DFT-LDA gives cubic O$_{3}$SrTi in Pm$\bar{3}$m, no. 221 (started as Pm-3m) a lattice parameter a of 3.862 Å, a density of 5.291 g/cm^3, a mean nearest-neighbour (NN) spacing of 2.091 Å and a shortest interatomic distance involving Ti of 1.931 Å. Measurements on it find a = 3.92 Å (perovskite, cubic perovskite cell) and a density of 5.116 g/cm³ (cubic perovskite, X-ray density).
rev-vdW-DF2 gives PtPdSe$_{4}$ (platinum palladium selenide) in P2$_{1}$/c, no. 14 (-0.5% biaxial strain in the (001) plane) a lattice parameter a of 5.894 Å, a unit cell dimension b of 7.752 Å, a c-axis length of 5.800 Å, a density of 7.737 g/cm^3, a mean nearest-neighbour (NN) spacing of 2.445 Å and a shortest bond length from Se to its first coordination sphere of 2.438 Å.
DFT (PBEsol) gives AlAsInSb in P3m1, no. 156 a lattice parameter a of 4.322 Å, a c-axis length of 7.091 Å, a density of 4.899 g/cm^3 and a mean nearest-neighbour (NN) spacing of 2.561 Å.
DFT-LDA predicts that SrNbO3 in P4/mbm (-0.8% uniaxial strain along [001]) has a lattice parameter a of 5.620 Å, a c-axis length of 3.978 Å, a density of 6.040 g/cm^3, a mean nearest-neighbour (NN) spacing of 2.124 Å, a shortest bond length from Nb to its first coordination sphere of 1.989 Å and a longest Nb–neighbour distance in the first coordination sphere of 2.004 Å.
PBE+U predicts that Pr2VFeO6 in P21/c has a lattice parameter a of 5.523 Å, a unit cell dimension b of 5.708 Å, a c-axis length of 9.612 Å and a β (conventional cell) of 125.0 degrees.
DFT (PBE) predicts that Lu2SiO5 in P21/c (-2.25% biaxial strain in the (001) plane) has a lattice parameter a of 8.923 Å, a unit cell dimension b of 6.448 Å, a c-axis length of 6.833 Å, a density of 7.793 g/cm^3, a mean nearest-neighbour (NN) spacing of 1.837 Å and a shortest bond length from Si to its first coordination sphere of 1.623 Å. As measured, Lu2SiO5 (P21/c) has a = 8.987, b = 6.706, c = 6.595 Å (X-ray diffraction, on the paper's own axes). As measured, unstrained Lu2SiO5 (C2/c) has a density of 7.4 g/cm³.
r2SCAN meta-GGA gives MgS$_{6}$Se$_{2}$Zn$_{7}$ in P3m1, no. 156 (-3% biaxial strain in the (0001) plane) a lattice parameter a of 3.764 Å, a c-axis length of 25.89 Å, a density of 4.350 g/cm^3, a mean nearest-neighbour (NN) spacing of 2.329 Å, a shortest bond length from Zn to its first coordination sphere of 2.310 Å and a longest Zn–neighbour distance in the first coordination sphere of 2.438 Å.
DFT (PBEsol) gives Si5C4Ge in Cm a lattice parameter a of 10.79 Å, a unit cell dimension b of 3.159 Å, a c-axis length of 8.025 Å, a density of 3.627 g/cm^3, a mean nearest-neighbour (NN) spacing of 1.941 Å and a β (conventional cell) of 119.1 degrees.
DFT (PBEsol) predicts that As$_{2}$In$_{4}$PSb in Pm, no. 6 (-1.5% biaxial strain in the (001) plane) has a lattice parameter a of 7.416 Å, a unit cell dimension b of 4.276 Å, a c-axis length of 7.592 Å, a density of 5.559 g/cm^3, a mean nearest-neighbour (NN) spacing of 2.607 Å and a shortest bond length from P to its first coordination sphere of 2.548 Å.
PBE+D3(BJ) gives HfS$_{7}$SeSn$_{3}$ in P3m1, no. 156 (at 4.5 GPa) a lattice parameter a of 3.610 Å, a c-axis length of 21.84 Å, a density of 5.646 g/cm^3 and a mean nearest-neighbour (NN) spacing of 2.556 Å.
r2SCAN meta-GGA predicts that GeO$_{4}$Si in P$\bar{6}$m2, no. 187 has a lattice parameter a of 5.420 Å, a c-axis length of 8.846 Å, a density of 2.431 g/cm^3 and a mean nearest-neighbour (NN) spacing of 1.631 Å.
DFT (PBEsol) predicts that TaNbTe$_{8}$ (tantalum niobium telluride) in P422, no. 89 has a lattice parameter a of 6.505 Å, a c-axis length of 6.781 Å, a density of 7.492 g/cm^3 and a mean nearest-neighbour (NN) spacing of 2.865 Å.
DFT (PBEsol) gives LaO$_{8}$Si$_{2}$Ta in I$\bar{4}$m2, no. 119 (at 5 GPa) a lattice parameter a of 6.799 Å, a c-axis length of 5.948 Å, a density of 6.088 g/cm^3, a mean nearest-neighbour (NN) spacing of 1.731 Å, a shortest bond length from Ta to its first coordination sphere of 2.114 Å and a longest Ta–neighbour distance in the first coordination sphere of 2.146 Å.
DFT (PBEsol) gives CaPdF$_{6}$ (calcium palladium fluoride) in R$\bar{3}$, no. 148 (-3% biaxial strain in the (0001) plane) a lattice parameter a of 5.067 Å, a c-axis length of 14.88 Å, a density of 3.920 g/cm^3, a mean nearest-neighbour (NN) spacing of 1.955 Å, a shortest bond length from F to its first coordination sphere of 1.911 Å and a longest F–neighbour distance in the first coordination sphere of 1.911 Å. Experiment gives unstrained CaPdF6 (LiSbF6 type, R-3) a density of 3.81 g/cm³ (X-ray). Experiment gives unstrained CaPdF6 (R-3) a = 5.19 Å (powder).
DFT (PBEsol) gives CdAlInTe$_{4}$ (cadmium aluminum indium telluride) in I$\bar{4}$, no. 82 (at 3 GPa) a lattice parameter a of 5.969 Å, a c-axis length of 11.91 Å, a density of 5.984 g/cm^3, a mean nearest-neighbour (NN) spacing of 2.652 Å, a shortest bond length from Cd to its first coordination sphere of 2.776 Å and a longest Cd–neighbour distance in the first coordination sphere of 2.776 Å.
DFT (PBEsol) gives Y$_{3}$Sc$_{3}$InN$_{7}$ (yttrium scandium indium nitride) in R3m, no. 160 (+0.75% biaxial strain in the (0001) plane) a lattice parameter a of 3.338 Å, a c-axis length of 55.89 Å, a density of 5.677 g/cm^3, a mean nearest-neighbour (NN) spacing of 2.332 Å, a shortest bond length from In to its first coordination sphere of 2.344 Å and a longest In–neighbour distance in the first coordination sphere of 2.345 Å.